{"formula": "hexagonal Mn2N", "sg": "P63/mmc", "xc": "DFT-PBEsol", "electronic DOS in a window of about ±0.2 eV centered on the Fermi energy [states/eV per atom]": 0.858, "Hill shear modulus [GPa]": 205.8, "Young's modulus E in the Hill approximation [GPa]": 517.0, "C11 [GPa]": 623.4, "C12 [GPa]": 175.1, "C13 [GPa]": 216.4}
{"formula": "Hf2SSe2Te", "sg": "P3m1", "case": "on the lattice of Ge2SSe2Te", "xc": "HSE12s", "calculated bandgap [eV]": 0.00}
{"formula": "tetragonal Cs2AuCdI", "sg": "P4/nmm", "case": "at 4 GPa", "xc": "rMS-RPBEl", "remark": "doubtful", "electronic DOS in a window of about ±0.2 eV centered on the Fermi energy [states/eV per atom]": 0.263}
{"formula": "monoclinic Ta5Ru", "sg": "C2/m", "xc": "PET-OMat-S (machine-learned potential)", "bulk modulus [GPa]": 212}
{"formula": "orthorhombic GeS", "sg": "Pnma", "case": "+0.8% uniaxial strain along [001]", "xc": "r²SCAN+rVV10", "ΔE vs. the undeformed cell [meV/atom]": 0.114, "stress along the uniaxial loading direction (positive for tension) [GPa]": 0.218}
{"formula": "VCo3", "sg": "Pm-3m", "xc": "DFT-HSE06", "electronic DOS in a window of about ±0.2 eV centered on the Fermi energy [states/eV per atom]": 0.309, "Fermi velocity averaged over the Fermi surface [10⁵ m/s]": 4.520}
{"formula": "tetragonal FeGa2Te4", "sg": "P-42m", "case": "-3.6% uniaxial strain along [001]", "xc": "DFT-r2SCAN", "remark": "not the ground state", "atomic volume [Å3/atom]": 30.3}
{"formula": "hexagonal BeO", "sg": "P63/m", "case": "at 3 GPa", "xc": "DFT-PBEsol", "remark": "without LO-TO splitting", "highest optical phonon frequency at Γ [cm⁻¹]": 1065, "experiment": "BeO (bromellite, P63mc) at ambient pressure: highest zone-centre phonon = 1097 cm⁻¹ (Raman)"}
{"formula": "VIrCo", "sg": "P63/mmc", "case": "+1.5% biaxial strain in the (0001) plane", "xc": "DFT-PBEsol", "remark": "without LO-TO splitting", "highest optical phonon frequency at Γ [cm⁻¹]": 284}
{"formula": "tetragonal MoNb2Ru3", "sg": "P4/mmm", "xc": "DFT-PBEsol", "atomic volume [Å3/atom]": 15.1}
{"formula": "rock-salt SnSb", "sg": "Fm-3m", "xc": "SevenNet-0 (machine-learned potential)", "atomic volume [Å3/atom]": 29.8, "experiment": "volume = 28.79 Å³/atom (diffraction)"}
{"formula": "monoclinic Cd2Hg2Se3Te", "sg": "Pm", "xc": "PET-MAD-S 1.6 (machine-learned potential)", "Hill shear modulus [GPa]": 13.17, "Young's modulus E in the Hill approximation [GPa]": 35.94, "Poisson's ratio (Voigt–Reuss–Hill average)": 0.365, "longitudinal wave speed c_L in a polycrystal [km/s]": 3.041, "S-wave velocity of the polycrystalline material [km/s]": 1.404, "Debye temperature from elastic constants [K]": 150.2}
{"formula": "monoclinic Ag2ZnSiO4", "sg": "Pc", "case": "-1% uniaxial strain along [001]", "xc": "r²SCAN+D3(BJ)-ATM", "calculated minimum direct band gap [eV]": 1.154}
{"formula": "Lu2In", "sg": "P63/mmc", "xc": "DFT-PBEsol", "e-ph resistivity at 300 K (I ∥ ab) [μΩ-cm]": 105.3, "ρ_c (phonon-limited, 300 K) [μΩ-cm]": 44.94, "electron-phonon coupling strength λ": 0.594, "mean free path l_e of conduction electrons at 300 K [nm]": 2.372}
{"formula": "tetragonal RuRhAu2", "sg": "I-4m2", "xc": "DFT-PBEsol", "Debye temperature from elastic constants [K]": 280.8}
{"formula": "tetragonal ZrNi6Al", "sg": "P4/mmm", "case": "-3% biaxial strain in the (110) plane", "xc": "EAM (force field)", "remark": "without LO-TO splitting", "highest optical phonon frequency at Γ [cm⁻¹]": 362}
{"formula": "wurtzite AlSb", "xc": "PET-MAD-S 1.6 (machine-learned potential)", "atomic volume [Å3/atom]": 29.5, "experiment": "AlSb (F-43m): volume = 28.86 Å³/atom (diffraction)"}
{"formula": "triclinic Ba2Sr2Ti2Se7S", "sg": "P1", "xc": "DFT (LDA)", "remark": "doubtful: it includes the strain energy of another functional's geometry", "enthalpy of mixing ΔH_mix from the P21/m end members BaSrTiS4 and BaSrTiSe4 [meV/atom]": -2.746}
{"formula": "trigonal VHfS3Se", "sg": "P3m1", "xc": "DFT-HSE06", "magnetic moment per atom [μB per atom]": 0.17}
{"formula": "Ca5MgSSe5", "sg": "Cm", "xc": "r²SCAN+rVV10", "remark": "doubtful: it includes the strain energy of another functional's geometry", "formation energy from the elements [eV/atom]": -2.20}
{"formula": "cubic Li2CaSi", "sg": "F-43m", "xc": "PET-OMat-S (machine-learned potential)", "lowest Γ-point phonon frequency excluding acoustic modes (imaginary reported as negative) [cm⁻¹]": 159.1}
{"formula": "triclinic CuNbVO6", "sg": "P1", "xc": "vdW-DF-C09", "calculated bandgap [eV]": 0.47}
{"formula": "Ti3Cu", "sg": "Pm-3n", "xc": "EAM (force field)", "longitudinal wave speed c_L in a polycrystal [km/s]": 5.010, "S-wave velocity of the polycrystalline material [km/s]": 2.249, "Debye temperature from elastic constants [K]": 296.9}
{"formula": "hexagonal Hf4AgGaN2", "sg": "P-6m2", "xc": "HISS+SOC", "electronic DOS in a window of about ±0.2 eV centered on the Fermi energy [states/eV per atom]": 0.300}